formula & symmetry & case & theory & remark & computed band gap [eV] & lab value \\
\hline
Nb$_{2}$Br$_{7}$F$_{3}$ & C2, #5 & start: r²SCAN & GW (G0W0@r²SCAN) & - & 3.66 & - \\
CsLuS$_{2}$ & P6$_{3}$/mmc, #194 & - & r²SCAN+rVV10 & - & 2.44 & - \\
UIr$_{2}$Si$_{2}$ & P4/nmm, #129 & - & r²SCAN & - & 0.00 & band gap = 0 eV (CaBe2Ge2 type, a metal, no gap) \\
Bi2Se3 & Fddd & - & r²SCAN+rVV10 & - & 0.78 & Bi2Se3 (tetradymite type, R-3m): band gap = 0.28 eV \\
perovskite SrHfS3 & Pnma & - & HSE & - & 2.31 & - \\
As1 B2 Cu1 S2 & I-4m2 & - & HSE & - & 1.05 & - \\
cobalt(III) bromide & Cmc2$_{1}$, #36 & - & r²SCAN & - & 0.89 & - \\
NaSnN & P6$_{3}$mc, #186 & - & HSE & - & 1.73 & - \\
KCr$_{3}$SiO$_{8}$ & Cm, #8 & - & r²SCAN & - & 0.31 & - \\
La$_{2}$MoO$_{6}$ & C2/m, #12 & - & HSE & - & 2.63 & La2MoO6 (I-42m): band gap = 3.65 eV (powder, absorption edge from reflection spectrum) \\
RbFeO4(CO)2 & P-421m & - & r²SCAN & - & 0.06 & - \\
WO3 & Fd-3m & - & GGA-PBE & - & 2.65 & WO3 (P21/c): band gap = 2.7 eV (indirect) \\
ZrNb3O6 & R-3 & no spin & r²SCAN & - & 1.22 & - \\
BaYAgSe$_{3}$ & Cmcm, #63 & - & HSEsol & - & 1.95 & - \\
Sr$_{3}$PCl$_{3}$ & Pm$\bar{3}$m, #221 & start: r²SCAN & GW (G0W0@r²SCAN) & - & 3.44 & - \\
NaBa2AsTe & P4/nmm & - & HSE & - & 1.02 & - \\
Rb$_{2}$Au$_{2}$Sb & P$\bar{3}$m1, #164 & - & HSE & - & 1.80 & - \\
Li$_{2}$AuCl$_{3}$ & P2/c, #13 & - & r²SCANh & - & 3.52 & - \\
TlC$_{19}$F$_{5}$ & P1, #1 & spin-paired calculation & r²SCAN+rVV10 & - & 0.08 & - \\
CaYPt & Pnma, #62 & - & GGA-PBE & - & 0.00 & - \\
IrVO$_{4}$ & Pnc2, #30 & - & r²SCAN+rVV10 & - & 0.00 & - \\
CsBeAuS$_{2}$ & Cmme, #67 & - & r²SCAN & - & 1.70 & - \\
SmAsTe & Pnma, #62 & - & HSE & 4f levels left out & 0.46 & - \\
Lu$_{2}$Ir$_{5}$B$_{4}$ & Fmmm, #69 & - & r²SCAN & - & 0.00 & - \\